Task: estimate the PET-OMat-S (machine-learned potential) result for AuAsSe (space group P2₁/m, monoclinic) (at 1.5 GPa).
Answer: mean atomic volume 21 Å^3/atom

Q: What does PET-OMat-S (machine-learned potential) give for BePbS₂ (space group R3̄m, rhombohedral) (at 1.5 GPa)?
A: The mean atomic volume is 18 Å^3/atom.

Task: estimate the rSCAN result for Ga₂Zr₂Fe (space group P4/mbm, tetragonal) (remark: doubtful: it includes the strain energy of another functional's geometry).
Answer: formation energy from the elements -0.5 eV per atom

Q: What does r²SCAN give for Hg₈SeTe₇ (space group Pmm2, orthorhombic) (+1.2% biaxial strain in the (001) plane)?
A: The mean atomic volume is 35 Å^3/atom.

Q: What does M05-2X give for WSBr₂I₂ (space group P1, triclinic)?
A: The calculated band gap E_g is 4.1 eV.

Task: estimate the WC result for MgSr₂Se₃ (space group Immm, orthorhombic).
Answer: average electron effective mass 0.18 m_e

Task: estimate the PBEsol result for NiMoNb₂Ti₂ (space group P4mm, tetragonal).
Answer: B_0 177 GPa

Q: What does EAM (force field) give for Ni3Fe (space group Pmmm)?
A: The B_0 is 249 GPa.

Q: What does v2-sregTM give for Ca3CuN2O (space group P4/mmm) (+3% uniaxial strain along [001], other dimensions held)?
A: The calculated band gap E_g is 0.0 eV.

Task: estimate the PET-MAD-S 1.6 (machine-learned potential) result for Cd₂SrN₂ (space group P3̄m1, trigonal).
Answer: elastic stiffness constant C44 58.78 GPa, isotropic Poisson ratio (VRH) 0.277, aggregate compressional wave velocity V_P 4.851 km s⁻¹, polycrystalline shear wave velocity 2.695 km s⁻¹ and θ_D^el 350.6 K

Task: estimate the r²SCAN+D3(BJ) result for C₂₂Cl₁₄ (space group C2/m, monoclinic).
Answer: hole effective mass m_h* harmonically averaged over directions 0.987 m_e

Q: What does r²SCAN give for Ag2Cu3CoSn2 (space group Pm) (at 2 GPa)?
A: The maximum distance from Ag to its first-shell neighbors is 3.120 Å and the volume strain ε_V is -1.640 %.

Q: What does PBEsol give for PbCdSSe (space group R3m, rhombohedral)?
A: The volumetric mass density is 7.487 g/cc, the mean NN distance is 2.815 Å, the a is 4.076 Å, the c is 19.92 Å and the average Cd-site bond length (6 nearest neighbors) is 2.784 Å.

Q: What does HSE06+D3 give for BAsH₅Br (space group Cmc2₁, orthorhombic)?
A: The volumetric mass density is 2.296 g/cc, the mean NN distance is 1.452 Å, the a is 7.875 Å, the cell parameter along the b axis is 6.767 Å, the c is 9.267 Å and the average As-site bond length (3 nearest neighbors) is 1.496 Å.

Task: estimate the PBEsol result for Bi₂Eu₂Yb₂O (space group I4/mmm, tetragonal) (+1.5% biaxial strain in the (001) plane).
Answer: a 4.731 Å, c 16.39 Å, volumetric mass density 9.815 g/cc, mean NN distance 2.699 Å, distance from bismuth to the closest atom in its first coordination shell 3.258 Å and maximum distance from Bi to its first-shell neighbors 3.369 Å

Q: What does r²SCAN give for GaAgTe₂ (space group Amm2, orthorhombic) (-1.6% uniaxial strain along [010])?
A: The mean atomic volume is 31 Å^3/atom.
When unstrained GaAgTe2 (I-42d) is measured, the volume is 29.51 Å³/atom (diffraction).

Q: What does HSE06 give for AgFe₃Ti₈ (space group P4/mmm, tetragonal) (remark: doubtful: it includes the strain energy of another functional's geometry)?
A: The formation energy from the elements is 0.0 eV per atom.

Task: estimate the r²SCAN result for D022 Al₃V (space group I4/mmm, tetragonal) (-1% biaxial strain in the (110) plane).
Answer: a 3.728 Å, c 8.153 Å, volumetric mass density 3.866 g/cc, mean NN distance 2.620 Å, distance from aluminum to the closest atom in its first coordination shell 2.620 Å and maximum distance from Al to its first-shell neighbors 2.762 Å
Measurements on unstrained Al3V (D0_22, I4/mmm) find a = 3.78, c = 8.33 Å.

Task: estimate the PBEsol result for LiNbO3-type TiMgO₃ (+2.25% uniaxial strain along [1-100], other dimensions held) (remark: doubtful).
Answer: average electron effective mass 1.94 m_e

Task: estimate the HSE06 result for W6InSn (space group Pm-3).
Answer: DOS within ~0.2 eV of E_F 0.417 states/eV per atom

Task: estimate the r²SCAN result for RbBiSTe (space group R3m).
Answer: lowest Γ-point phonon frequency excluding acoustic modes (imaginary reported as negative) 47.58 cm-1

Q: What does r²SCAN+D3(BJ) give for 1T-NbSe₂?
A: The B_0 is 43 GPa.
Measurements on NbSe2 (P63/mmc) find a bulk modulus of 41 GPa.

Q: What does LDA give for C₆H₂₈N₆S₆Ge₂ (space group P1̄, triclinic) (remark: doubtful: the cell isn't fully relaxed)?
A: The mean atomic volume is 10 Å^3/atom.

Q: What does PBEsol give for CrRbTe₂O₈ (space group P3̄, trigonal) (remark: doubtful: the gap is so narrow that the bands may be inverted)?
A: The hole effective mass m_h* harmonically averaged over directions is 7.709 m_e.

Q: What does PBEsol give for WB (space group I41/amd) (on the lattice of MnB)?
A: The B_0 is 902 GPa.

Task: estimate the PBEsol result for Co₃Fe₃Mn (space group Fmm2, orthorhombic) (+1.2% uniaxial strain along [010]).
Answer: mean atomic volume 11 Å^3/atom

Task: estimate the r²SCAN result for Nb₂TiSi₂ (space group P4/mbm, tetragonal) (-0.75% biaxial strain in the (001) plane).
Answer: out-of-plane strain normal to (001) 0.530 %

Task: estimate the PET-OMat-S (machine-learned potential) result for Ga3InAlN5 (space group R3m).
Answer: lowest Γ-point phonon frequency excluding acoustic modes (imaginary reported as negative) 84.68 cm-1

Q: What does LDA (VWN) give for CoNbTa₂Zr₂ (space group C2/m, monoclinic) (+2% uniaxial strain along [001])?
A: The DOS within ~0.2 eV of E_F is 0.820 states/eV per atom.

Task: estimate the r²SCAN+D3(BJ) result for TaMo2S3Se3 (space group Cm) (+0.5% biaxial strain in the (001) plane).
Answer: DOS within ~0.2 eV of E_F 0.319 states/eV per atom, strain energy 0.281 meV per atom and mean in-plane stress (negative in compression) 0.626 GPa

Task: estimate the PBEsol result for Pt₃Ti₃Ge₂Si (space group Imm2, orthorhombic).
Answer: mean atomic volume 17 Å^3/atom

Q: What does HISS give for CuPdHf (space group I4mm, tetragonal) (-1% biaxial strain in the (110) plane)?
A: The calculated band gap E_g is 0.0 eV.